Computed values

1. RuPt2Ni3Si3 [Amm2]: r²SCAN density of states within about 0.2 eV of the Fermi energy 0.421 states/eV per atom
2. antiperovskite Co3InN: PET-OMat-S (machine-learned potential) volume per atom 11.4 Å3/atom
3. tetragonal ZrSiO4 [No. 141]: GGA-PBE theoretical Eg^dir 5.002 eV
4. trigonal Sn3S5Se [No. 156], ε_[0001] = +3%, uniaxial: r²SCAN+D3(BJ) volume per atom 24.1 Å3/atom
5. SiGe [P3m1]: PET-OMat-S (machine-learned potential) C44 46.44 GPa, ν (Hill average) 0.207, calculated Vickers hardness (empirical relation) 7.967 GPa, polycrystalline longitudinal sound velocity 6.121 km/s, vt (polycrystal) 3.722 km/s, Debye temperature from elastic constants 437.2 K
6. monoclinic AgCuPdSn [No. 6], +2.4% biaxial strain in (100), no Poisson relaxation: r²SCAN average nearest-neighbor distance ⟨dNN⟩ 2.787 angstrom, smallest first-neighbour distance of copper 2.769 angstrom, longest center-to-vertex distance in the Cu coordination polyhedron 3.110 angstrom
7. monoclinic Mo2S3 [No. 11], +2.4% biaxial strain in (100), no Poisson relaxation: GGA-PBE average nearest-neighbor distance ⟨dNN⟩ 2.397 angstrom, smallest first-neighbour distance of molybdenum 2.335 angstrom, longest center-to-vertex distance in the Mo coordination polyhedron 2.850 angstrom
8. rhombohedral DyY [No. 166]: LDA (VWN) magnetization M 2.35 Bohr magnetons per atom
9. cubic In2O3: r²SCAN (remark: doubtful: two programs disagree under PBEsol) harmonic average of the effective mass of holes over crystal directions 7.220 m₀
10. orthorhombic ZrTiSi2 [No. 26], ε_[001] = -1%, uniaxial: PET-OMat-S (machine-learned potential) volume per atom 16.4 Å3/atom
11. triclinic AuO2F6 [No. 2], under 8 GPa pressure: r²SCAN+D3(BJ) (remark: doubtful: two programs disagree under rev-vdW-DF2) unit-cell edge length b 4.652 angstrom, smallest first-neighbour distance of oxygen 1.162 angstrom, longest center-to-vertex distance in the O coordination polyhedron 1.162 angstrom; vs experiment: AuO2F6 (P-1): a = 4.935, b = 4.98, c = 5.013 Å (single crystal, 151 K, single-crystal X-ray diffraction, on the paper's own axes)
12. rhombohedral MoSTe [No. 160], (0001) in-plane biaxial strain of +3%: PBE+D3(BJ) cell parameter a 3.422 angstrom, c 18.72 angstrom, density 6.708 g cm⁻³, average nearest-neighbor distance ⟨dNN⟩ 2.536 angstrom, smallest first-neighbour distance of molybdenum 2.444 angstrom, longest center-to-vertex distance in the Mo coordination polyhedron 2.721 angstrom
13. orthorhombic CdZn5Te6 [No. 21]: GGA-PBE harmonic average of the effective mass of holes over crystal directions 0.249 m₀
14. fcc Au: r²SCAN+rVV10 bulk modulus 164 GPa; vs experiment: bulk modulus = 165 GPa (typical value)
15. monoclinic Sc3InN4 [No. 15]: DFT-LDA (remark: doubtful: it includes the strain energy of another functional's geometry) energy relative to the Fmmm ordering -9.676 meV/atom
16. CoNi2Si6 [Immm], +0.75% biaxial strain in the (001) plane: RPBE (remark: doubtful: it includes the strain energy of another functional's geometry) E_strained − E_unstrained -4.978 meV/atom